Compound	Space group	Case	Functional	Remark	Result	experimental value
C6H4Br2O2S	No. 7	+2% (001) biaxial strain	r²SCAN+D3(BJ)-ATM	-	mean electron mass 0.99 m_e	-
scheelite WSrO4	-	-3% [110] uniaxial strain	optB88-vdW	-	calculated smallest direct gap 4.185 eV	-
CGa4Cl6O	No. 160	at a pressure of 1 GPa	DD-r²SCANH+SOC	-	calculated smallest direct gap 4.756 eV	-
Ca3PBrCl2	No. 123	-	GGA-PBEsol	-	bulk modulus 43 GPa	-
PbCs2F6	No. 225	with the lattice vectors of Cs2SnF6	DFT-LDA	doubtful	hole mass (harmonic mean over directions) 5.803 m_e	-
Ni4Pd3Mn	No. 139	-	GGA-PBEsol	-	shear modulus (Hill average) 87.75 GPa; Young's modulus (Hill average) 229.3 GPa; elastic constant C11 272.6 GPa; elastic constant C12 158.4 GPa; elastic constant C13 163.8 GPa; elastic constant C33 264.0 GPa	-
InScTeS5	No. 1	with the lattice vectors of InGaTeS5	MS1	-	hole mass (harmonic mean over directions) 1.898 m_e	-
B-Ta2O5	-	ε_biax = +1.5% in the (001) plane, all other strains zero	HSE06 hybrid DFT	-	calculated smallest direct gap 4.673 eV; energy relative to the unstrained cell 5.676 meV/atom; mean in-plane stress, positive in tension 5.400 GPa	unstrained Ta2O5 (Amm2): band gap 4.0 eV (powder, diffuse reflectance)
Nb2La2BaO9	No. 139	+1% [100] uniaxial strain	GGA-PBEsol	-	mean electron mass 0.42 m_e	-
NiRuDy	No. 74	-	GGA-PBEsol	-	volume 15.8 Å³/atom	-
Ni2Co3Nb	No. 123	-	GAM	-	density of states within about 0.2 eV of the Fermi level 1.525 states/eV per atom; spin polarisation near the Fermi level -71.70 %; largest spin moment on one atom 1.870 μB	-
β-Ga2Se3	-	+1% [010] uniaxial strain	HSE06 hybrid DFT	-	lattice constant a 6.715 Å; lattice constant b 11.97 Å; lattice constant c 6.683 Å; density 4.901 g/cm³; mean distance to the nearest neighbour 2.386 Å; shortest distance from Ga to its first shell of neighbours 2.337 Å	Ga2Se3 (Cc): a = 6.66 Å (diffraction structure determination, on the paper's own axes)
CaSrNI	No. 160	-	r2SCAN meta-GGA	-	shear modulus (Hill average) 31.02 GPa; Young's modulus (Hill average) 77.18 GPa; energy relative to the R-3m structure -0.27 meV/atom; Poisson's ratio (Hill average) 0.244; longitudinal speed of sound in a polycrystal 4.527 km/s	-
RbYbS2	P63/mmc	-	HSE06 hybrid DFT	-	volume 26.2 Å³/atom	RbYbS2 (R-3m): volume 26.11 Å³/atom (293 K, diffraction)
WNbGe	No. 129	with the lattice vectors of ZrWGe	r2SCAN meta-GGA	-	calculated band gap 0.00 eV	-
SnPtSe3	No. 12	-	rev-vdW-DF2	-	mean electron mass 0.24 m_e	-